Calculated properties

We ran DFT-PBE on CdHgS2 (space group P4/mmm) and found that its lowest q = 0 optical phonon frequency ν_opt (minus sign if imaginary) is 47.90 cm^-1.

When Mo2Nb2CN3 (space group No. 10) (uniaxially strained by -2% along [010]) is calculated with DFT-PBEsol, the calculated energy band gap is 0.0 eV.

We ran DFT (LDA) on Pt2Ni (space group No. 225) (remark: doubtful) and found that its magnetic moment per atom is 0.4 μB/atom.

We ran PW91 on Co3Pt3Al2 (space group Fmmm) and found that its magnetic moment per atom is 0.6 μB/atom.

Measurements on Pb0.5Sr0.5TiO3 (alloy) find an optical gap of 3.55 eV (film). When Ti2PbSrO6 (space group No. 123) is calculated with DFT-HSE06, the calculated energy band gap is 3.2 eV.

We ran PBE+SOC on a sheet of PtZrTiS6 (+3% biaxial strain in its plane) and found that its electron band mass is 1.03 m_e.

When unstrained Au (Fm-3m) is measured, the volume is 16.96 Å³/atom (diffraction). When 4H-Au (space group P63/mmc) (-1.5% uniaxial strain along [0001]) is calculated with DFT-PBEsol, the V/N is 17 Å^3/atom.

Experimentally, CuAl (C2/m) has a volume of 14.03 Å³/atom (diffraction). We ran SevenNet-l3i5 (machine-learned potential) on CuAl (space group No. 221) and found that its V/N is 13 Å^3/atom.

When PbTlBr3 (space group No. 221) is calculated with DFT-PBEsol, the C44 is 1.55 GPa and the Hill-averaged Poisson ratio is 0.365.

We ran PET-OMat-S (machine-learned potential) on MoW2NbSi8 (space group No. 65) ((100) biaxial strain, ε = +1.5%) and found that its V/N is 14 Å^3/atom.

We ran DFT-PBE on Ni3Ca2SrO6 (space group No. 65) and found that its formation energy is -1.8 eV/atom.

We ran DFT-PBEsol on Bi4Mn2MgCa (space group No. 25) (at 4 GPa) and found that its a is 4.368 Å, its cell parameter along the b axis is 4.375 Å, its unit-cell parameter c is 9.625 Å, its density is 9.120 g/cm^3, its average distance from each atom to its closest neighbor is 2.921 Å and its shortest center-to-vertex distance in the Mg coordination polyhedron is 3.060 Å.

We ran DFT-HSE06 on WTiO5 (space group No. 5) (lattice fixed to that of HfWO5) and found that its calculated direct band gap is 3.070 eV.

We ran PET-OMAD-S (machine-learned potential) on ordered Hf0.75Zr0.25O2 (space group No. 38) (uniaxially strained by -0.5% along [001]) and found that its V/N is 11 Å^3/atom.

We ran SCAN on InSbPAs (space group No. 25) and found that its average DOS within approximately ±0.2 eV of the Fermi level is 0.177 states/eV per atom.

When Zr2Pb3O7 (space group No. 139) is calculated with DFT-PBEsol, the electron band mass is 0.40 m_e.